Calculated properties

formula; space group; system; method; remark; result; lab value
AlIn3N4; P3m1; -; GFN1-xTB (tight binding); -; "shear modulus (Hill average) 30.16 GPa; Young's modulus (Hill average) 80.42 GPa; elastic constant C11 123.7 GPa; elastic constant C12 59.09 GPa; elastic constant C13 55.43 GPa; elastic constant C33 136.9 GPa"; -
ZrSSe; P3m1; -; MACE-MPA-0+D3(BJ) (machine-learned potential); -; "shear modulus (Hill average) 22.56 GPa; Young's modulus (Hill average) 55.78 GPa; elastic constant C11 126.8 GPa; elastic constant C12 22.84 GPa; elastic constant C13 8.14 GPa; elastic constant C33 39.19 GPa"; -
zinc-blende ZnO; -; -; rev-vdW-DF2; -; "shear modulus (Hill average) 38.91 GPa; Young's modulus (Hill average) 106.5 GPa; energy relative to the P42/mnm structure -26.75 meV/atom; Poisson's ratio (Hill average) 0.369; longitudinal speed of sound in a polycrystal 5.799 km/s"; "ZnO (P63mc): shear modulus 44.2 GPa, Young's modulus 122 GPa (single crystal), longitudinal speed of sound 6340 m/s, or 6.34 km/s; ZnO (hexagonal, P63mc): Poisson's ratio 0.358 (293 K, polycrystal average from single-crystal data)"
SnSi7; P-4m2; on the lattice of GeSi7; PET-OMat-S (machine-learned potential); -; "shear modulus (Hill average) 49.22 GPa; Young's modulus (Hill average) 126.8 GPa; elastic constant C11 174.1 GPa; elastic constant C12 49.94 GPa; elastic constant C13 75.80 GPa; elastic constant C33 144.9 GPa"; -
wurtzite indium monophosphide; -; -; DFT-PBE; -; "shear modulus (Hill average) 31.07 GPa; Young's modulus (Hill average) 79.40 GPa; energy relative to the zinc blende structure 5.99 meV/atom; Poisson's ratio (Hill average) 0.278; Vickers hardness (empirical estimate) 4.692 GPa"; "InP (F-43m): shear modulus 34 GPa, Young's modulus 89 GPa, Poisson's ratio 0.292 (isotropic average of measured elastic constants); InP (zincblende, F-43m): Knoop hardness 535 kgf/mm² (300 K)"
PbSe5Sn4; I4/mmm; -; DFT-PBE; -; "shear modulus (Hill average) 29.51 GPa; Young's modulus (Hill average) 73.58 GPa; elastic constant C11 85.94 GPa; elastic constant C12 47.74 GPa; elastic constant C13 11.49 GPa; elastic constant C33 122.3 GPa"; -
CdPb2Sn3Te6; P4/mmm; -; optB86b-vdW; doubtful; "shear modulus (Hill average) 24.66 GPa; Young's modulus (Hill average) 62.45 GPa; elastic constant C11 75.40 GPa; elastic constant C12 46.29 GPa; elastic constant C13 10.22 GPa; elastic constant C33 116.6 GPa"; -
AlInN2; P3m1; -; MACE-MPA-0+D3(BJ) (machine-learned potential); -; "shear modulus (Hill average) 76.14 GPa; Young's modulus (Hill average) 197.2 GPa; elastic constant C11 261.7 GPa; elastic constant C12 109.9 GPa; elastic constant C13 88.86 GPa; elastic constant C33 353.3 GPa"; -
scandium orthoaluminate (ScAlO3); Cm; -; DFT-PBEsol; -; "shear modulus (Hill average) 55.72 GPa; Young's modulus (Hill average) 150.0 GPa; Poisson's ratio (Hill average) 0.346; longitudinal speed of sound in a polycrystal 7.968 km/s; transverse speed of sound in a polycrystal 3.863 km/s"; ScAlO3 (perovskite, Pnma): shear modulus 140 GPa (isotropic aggregate value), longitudinal speed of sound 10.08 km/s (isotropic aggregate), transverse speed of sound 5.72 km/s (isotropic aggregate value)
Cr3Si-type Nb3Si; -; -; PET-OMat-S (machine-learned potential); -; "shear modulus (Hill average) 58.06 GPa; Young's modulus (Hill average) 156.7 GPa; elastic constant C11 235.8 GPa; elastic constant C12 141.8 GPa; elastic constant C44 66.85 GPa; Poisson's ratio (Hill average) 0.349"; -
Pb2STe; R-3m; -; DFT-PBE; -; "shear modulus (Hill average) 25.93 GPa; Young's modulus (Hill average) 65.22 GPa; elastic constant C11 77.49 GPa; elastic constant C12 24.57 GPa; elastic constant C13 33.60 GPa"; -
Cd3Hg2S3Se2; R3m; -; Stillinger-Weber (force field); -; "shear modulus (Hill average) 30.06 GPa; Young's modulus (Hill average) 77.07 GPa; elastic constant C11 102.5 GPa; elastic constant C12 38.39 GPa; elastic constant C13 35.59 GPa; elastic constant C33 106.1 GPa"; -
GeO3Sn; Pm-3m; -; DFT-PBE; -; "shear modulus (Hill average) 71.74 GPa; Young's modulus (Hill average) 186.0 GPa; elastic constant C11 284.6 GPa; elastic constant C12 86.28 GPa; elastic constant C44 57.64 GPa"; -
zinc-blende aluminum monophosphide; F-43m; -; DFT-PBEsol; -; "shear modulus (Hill average) 46.02 GPa; Young's modulus (Hill average) 117.3 GPa; elastic constant C11 127.9 GPa; elastic constant C12 66.07 GPa; elastic constant C44 60.06 GPa"; -
Al3N2P; P3m1; -; PET-OMat-S (machine-learned potential); -; "shear modulus (Hill average) 75.25 GPa; Young's modulus (Hill average) 188.9 GPa; elastic constant C11 220.9 GPa; elastic constant C12 66.07 GPa; elastic constant C13 70.13 GPa; elastic constant C33 316.8 GPa"; -
rock-salt sodium fluoride; Fm-3m; -; PET-OMAD-S (machine-learned potential); -; "shear modulus (Hill average) 31.29 GPa; Young's modulus (Hill average) 76.53 GPa; elastic constant C11 97.92 GPa; elastic constant C12 20.10 GPa; elastic constant C44 27.04 GPa; Poisson's ratio (Hill average) 0.223"; shear modulus 30.7 GPa, Young's modulus 77 GPa (cubic, polycrystal, 293 K), C11 97.3 GPa (298 K, ultrasonic pulse superposition), C12 24.59 GPa (single crystal, 300 K), C44 27.94 GPa (single crystal, 300 K), Poisson's ratio 0.24 (single crystal, 300 K, isotropic average of handbook single-crystal elastic constants)
CsOSY; Pmm2; -; MACE-MPA-0 (machine-learned potential); -; "shear modulus (Hill average) 7.46 GPa; Young's modulus (Hill average) 21.04 GPa"; -
Mg4SSeTe2; P1; -; PET-OMAD-S (machine-learned potential); -; "shear modulus (Hill average) 12.80 GPa; Young's modulus (Hill average) 34.73 GPa; highest zone-centre vibration of the computed cell 315.2 cm⁻¹; energy relative to the Pm order with 46% unlike pairs -8.927 meV/atom; Poisson's ratio (Hill average) 0.357; longitudinal speed of sound in a polycrystal 4.125 km/s"; -
Ge2O6TiZr; P4/mmm; -; SevenNet-l3i5 (machine-learned potential); -; "shear modulus (Hill average) 61.62 GPa; Young's modulus (Hill average) 164.8 GPa; elastic constant C11 258.6 GPa; elastic constant C12 161.0 GPa; elastic constant C13 94.91 GPa; elastic constant C33 297.1 GPa"; -
L12 Au3Ni; -; -; DFT-PBEsol; -; "shear modulus (Hill average) 30.84 GPa; Young's modulus (Hill average) 87.58 GPa; elastic constant C11 205.4 GPa; elastic constant C12 171.3 GPa; elastic constant C44 45.81 GPa; Poisson's ratio (Hill average) 0.420"; -
Al2CoCu; P2/m; -; MACE-MPA-0 (machine-learned potential); -; "shear modulus (Hill average) 57.95 GPa; Young's modulus (Hill average) 151.3 GPa; Poisson's ratio (Hill average) 0.306; longitudinal speed of sound in a polycrystal 6.029 km/s; transverse speed of sound in a polycrystal 3.189 km/s; elastic Debye temperature 453.1 K"; -
La2ScGaO6; P-6m2; -; SevenNet-0 (machine-learned potential); -; "shear modulus (Hill average) 46.91 GPa; Young's modulus (Hill average) 126.7 GPa; elastic constant C11 183.9 GPa; elastic constant C12 120.5 GPa; elastic constant C13 116.3 GPa; elastic constant C33 197.8 GPa"; -
diantimony tritelluride (Sb2Te3); R-3m; -; PBE+D3(BJ); -; "shear modulus (Hill average) 25.96 GPa; Young's modulus (Hill average) 64.35 GPa; elastic constant C11 81.66 GPa; elastic constant C12 20.12 GPa; elastic constant C13 28.90 GPa; elastic constant C33 54.51 GPa"; shear modulus 18 GPa (polycrystal, 300 K, resonant ultrasound), Young's modulus 45 GPa (polycrystal, 300 K, resonant ultrasound)
NbO4Ru; Cmmm; -; MACE-MPA-0 (machine-learned potential); -; "shear modulus (Hill average) 58.83 GPa; Young's modulus (Hill average) 160.9 GPa"; -
TiCr2Ta3C6; P3; -; SevenNet-0 (machine-learned potential); -; "shear modulus (Hill average) 44.59 GPa; Young's modulus (Hill average) 124.2 GPa; elastic constant C11 236.2 GPa; elastic constant C12 176.2 GPa; elastic constant C13 144.0 GPa; elastic constant C33 344.4 GPa"; -
S7Sn3TeTi; R3m; -; PET-MAD-S 1.6 (machine-learned potential); -; "shear modulus (Hill average) 25.92 GPa; Young's modulus (Hill average) 65.43 GPa; elastic constant C11 75.57 GPa; elastic constant C12 26.74 GPa; elastic constant C13 28.37 GPa; elastic constant C33 97.83 GPa"; -
Ni3Pd; P63/mmc; -; SevenNet-l3i5 (machine-learned potential); -; "shear modulus (Hill average) 49.19 GPa; Young's modulus (Hill average) 135.9 GPa; energy relative to the Fm-3m structure -90.65 meV/atom; Poisson's ratio (Hill average) 0.381; longitudinal speed of sound in a polycrystal 5.140 km/s; transverse speed of sound in a polycrystal 2.254 km/s"; -
CoZnO2; P-4m2; -; MACE-MPA-0 (machine-learned potential); -; "shear modulus (Hill average) 46.87 GPa; Young's modulus (Hill average) 126.1 GPa"; -
MoTa2; P-3m1; -; PET-OMat-S (machine-learned potential); -; "shear modulus (Hill average) 60.16 GPa; Young's modulus (Hill average) 164.6 GPa; elastic constant C11 290.3 GPa; elastic constant C12 179.0 GPa; elastic constant C13 169.2 GPa; elastic constant C33 261.3 GPa"; -
Mg5Te6Zn; P31m; -; PET-OMAD-S (machine-learned potential); -; "shear modulus (Hill average) 12.38 GPa; Young's modulus (Hill average) 33.35 GPa; elastic constant C11 53.50 GPa; elastic constant C12 30.20 GPa; elastic constant C13 24.65 GPa; elastic constant C33 61.12 GPa"; -
CdSnSeTe; P3m1; -; PET-OMat-S (machine-learned potential); -; "shear modulus (Hill average) 8.15 GPa; Young's modulus (Hill average) 22.22 GPa; elastic constant C11 48.10 GPa; elastic constant C12 39.36 GPa; elastic constant C13 13.44 GPa; elastic constant C33 32.20 GPa"; -
C5PtSi5Sn; P3m1; -; SevenNet-l3i5 (machine-learned potential); -; "shear modulus (Hill average) 74.01 GPa; Young's modulus (Hill average) 195.3 GPa; elastic constant C11 283.3 GPa; elastic constant C12 128.2 GPa; elastic constant C13 101.8 GPa; elastic constant C33 400.3 GPa"; -